Calculated properties

DFT-r2SCAN run on Co3In2S2 (space group R-3m) finished: mean atomic volume = 16 Å^3/atom [expt.: volume 15.93 Å³/atom (diffraction)]
DFT-r2SCAN run on Ru-Be compound RuBe₃ (space group Fm3̄m) finished: compression modulus = 179 GPa